Computed values

HfZr2TaSi4 [Pmmm] by PET-MAD-S 1.6 (machine-learned potential) → V/N 17.5 Å^3/atom
tetragonal Ruddlesden-Popper Sr3Hf2O7 [I4/mmm] by MACE-MPA-0 (machine-learned potential) → V/N 15.0 Å^3/atom
Zn5Se4Te [I-4m2] by PET-MAD-S 1.6 (machine-learned potential) → V/N 23.8 Å^3/atom
GaAlBP3 [C222_1] by DFT-PBE → V/N 17.3 Å^3/atom
ordered Ta0.5Nb0.5 [P2_1/m] by vdW-DF → V/N 18.7 Å^3/atom
ScTaMo2 [P2/m], -1% (001) biaxial strain by DFT-PBE → V/N 17.3 Å^3/atom
ZrNbW2N4 [Pmm2] by DFT-PBEsol → V/N 10.5 Å^3/atom
ordered In0.5Ga0.5As [P3m1], +1.5% (11-20) biaxial strain by DFT-PBE → V/N 27.2 Å^3/atom
Ba2LaNbSe6 [C2/m] by SevenNet-l3i5 (machine-learned potential) → V/N 31.1 Å^3/atom
SrTiRu6Si4 [P6/mmm] by DFT-PBEsol → V/N 15.6 Å^3/atom
CrFeAs2 [P-3m1] by MACE-MPA-0 (machine-learned potential) (remark: doubtful: it relaxed to a cell whose proportions differ from the given one's by over 8%) → V/N 15.1 Å^3/atom
SnW2MoS8 [P3m1], uniaxial strain ε = -1% along [11-20] by r2SCAN+D3(BJ) → V/N 18.9 Å^3/atom
MnZrO3 [R-3] by SevenNet-l3i5 (machine-learned potential) → V/N 12.8 Å^3/atom
Ni6AuHg [P-6m2], +2.25% (11-20) biaxial strain by PET-OMat-S (machine-learned potential) → V/N 13.2 Å^3/atom
ordered Hg0.5Cd0.5Te [Ima2] by DFT-PBE → V/N 36.3 Å^3/atom
wurtzite MgTe [P6_3mc], -2.4% (0001) biaxial strain by DFT-PBEsol → V/N 32.5 Å^3/atom [expt.: unstrained MgTe (P63mc): volume 33.00 Å³/atom (diffraction)]
V2Se8I [I422], +0.75% uniaxial strain along [110] by DFT-PBE → V/N 27.3 Å^3/atom
omega-Ti, uniaxial strain ε = +0.5% along [11-20] by spline MEAM (force field) → V/N 17.3 Å^3/atom [expt.: unstrained Ti (P63/mmc): volume 17.66 Å³/atom (diffraction)]
spinel CdAl2Se4 by DFT-r2SCAN → V/N 22.9 Å^3/atom [expt.: CdAl2Se4 (I-4): volume 25.20 Å³/atom (diffraction)]
TaAg3 [Pm-3m], uniaxial strain ε = +1.5% along [111] by EAM (force field) → V/N 17.2 Å^3/atom
B2 NiAl, -0.8% (111) biaxial strain by PET-OMat-S (machine-learned potential) → V/N 11.9 Å^3/atom [expt.: unstrained NiAl (Pm-3m): volume 11.96 Å³/atom (diffraction)]
ordered In0.5Al0.5As [P3m1], uniaxial strain ε = +2.4% along [0001] by PET-OMAD-S (machine-learned potential) → V/N 25.8 Å^3/atom
Hg2SeTe [R3m], +2% uniaxial strain along [0001] by PBE+D3 → V/N 32.6 Å^3/atom
HfZrRe2Si2 [P-62m] by optB86b-vdW → V/N 15.9 Å^3/atom
ordered Cd0.5Zn0.5Se [R3m], +3% (0001) biaxial strain by RPBE → V/N 28.9 Å^3/atom
Na2BiSbO6 [R3] by SCAN → V/N 13.5 Å^3/atom
ordered Hf0.5Ti0.5S2 [P-4m2], at a pressure of 12 GPa by PET-MAD-S 1.6 (machine-learned potential) → V/N 17.6 Å^3/atom
SrAl2TiO6 [Imm2], -3% (010) biaxial strain by DFT-PBE → V/N 10.2 Å^3/atom
TiO2 [P3221], +1.6% biaxial strain in the (0001) plane by Buckingham (force field) → V/N 21.5 Å^3/atom [expt.: unstrained TiO2 (P42/mnm): volume 10.38 Å³/atom (diffraction)]
Hf4N3 [I4/mmm], uniaxial strain ε = +0.75% along [001] by PET-OMat-S (machine-learned potential) → V/N 13.3 Å^3/atom
ordered ZnGa0.5Al1.5O4 [Cm] by DFT-PBE → V/N 10.4 Å^3/atom
ordered Hf0.5Ti0.5O2 [P2/c], uniaxial strain ε = +1% along [001] by DFT-PBE → V/N 11.4 Å^3/atom